Computed values

[r2SCAN meta-GGA] NaCrTe2 (Fd-3m): largest local moment = 3.29 μB, Js = 0.34 T, energetic preference for ferromagnetism over the lowest-lying alternative ordering = 35 meV per magnetic atom; vs observed: NaCrTe2 (P-3m1): saturation moment per atom 0.65 μB (single crystal, in a saturating field, 2 K, SQUID magnetometry)
[r2SCAN+rVV10] Cs2CaScI6 (P-6m2, #187): computed minimum direct energy gap = 0.73 eV
[HSE06 hybrid DFT] MnUO4 (R-3m, #166): computed minimum direct energy gap = 2.43 eV
[r2SCAN+U] Ge2O3(SO4) (P1, #1): E_f = -1.58 eV atom⁻¹
[r2SCAN+U] Li4CoPtO6 (C2): volume = 8.6 A^3/atom
[r2SCAN meta-GGA] TiNbC (P3m1, #156): E_f = -0.63 eV atom⁻¹
[r2SCAN+rVV10] BaSiF6 (R-3m, #166): ρ = 4.53 g/cc, energy above the lowest-energy combination of other phases = -183 meV per atom, cohesive energy of the solid = 5.44 eV atom⁻¹; vs observed: density 4.29 g/cm³ (rhombohedral)
[DFT (PBE)] B2S2O9 (C2, #5): E_f = -1.58 eV atom⁻¹